DFT-PBEsol predicts that Co4HfZrSi4 (space group Cmmm) has a lattice parameter a of 5.228 Å, a cell parameter along the b axis of 9.556 Å, a c-axis length of 5.228 Å, a crystallographic density Dx of 7.856 g cm⁻³, an avg. NN distance rNN of 2.346 Å and a smallest first-neighbour distance of silicon of 2.217 Å.

PBE+D2 predicts that Si7C4Ge3 (space group R3m) has a N(E) within ~0.4 eV of EF of 0.252 states/eV per atom.

DFT (LDA) gives alpha-cristobalite GeO2 (-1.2% biaxial strain in the (001) plane) a cell volume per atom of 13.5 Å3/atom. Experimentally, unstrained GeO2 (P42/mnm) has a volume of 9.20 Å³/atom (diffraction).

PBE+D3(BJ) gives HgPbSeTe (space group R3m) (remark: doubtful: the gap is so narrow that the bands may be inverted) a direction-averaged hole mass mh (harmonic mean) of 0.724 m_e.

MACE-MPA-0 (machine-learned potential) predicts that Pd2Ni2GeSi3 (space group Pm) (-2.4% biaxial strain in the (010) plane) has a cell volume per atom of 13.7 Å3/atom.

EAM (force field) gives PdAuAg6 (space group P4/mmm) (-2% uniaxial strain along [001]) a strain energy per atom of 1.122 meV per atom and a uniaxial stress σ (positive in tension) of -1.063 GPa.

DFT-PBEsol predicts that Hf4ZrN5 (space group R-3m) (at 10 GPa) has a N(E) within ~0.2 eV of EF of 0.315 states/eV per atom.

DFT-PBEsol predicts that Ba2ZrTiO6 (space group P4/mmm) (+3% uniaxial strain along [110], other dimensions held) has a strain energy per atom of 10.62 meV per atom and a uniaxial stress σ (positive in tension) of 8.249 GPa.

HSE06@PBE gives β-HGaO2 (space group Pmn21) (+1% biaxial strain in the (001) plane) a calculated smallest valence-to-conduction band gap at the same k-point of 4.888 eV. When HGaO2 (Pnma) is measured, the band gap is 4.9 eV (nanostructure, UV-vis absorption).

WC predicts that ZrMoN2 (space group R-3m) (+0.75% biaxial strain in the (0001) plane) has a N(E) within ~0.2 eV of EF of 0.554 states/eV per atom.

DFT-PBEsol gives Sn3In (space group Pm-3m) a crystallographic density Dx of 7.433 g cm⁻³, an avg. NN distance rNN of 3.338 Å, a lattice parameter a of 4.721 Å and a ⟨d⟩ from the Sn site to its 12 NNs of 3.338 Å.

LAK predicts that IrPt7Si8 (space group Pm) has a N(E) within ~0.4 eV of EF of 0.222 states/eV per atom.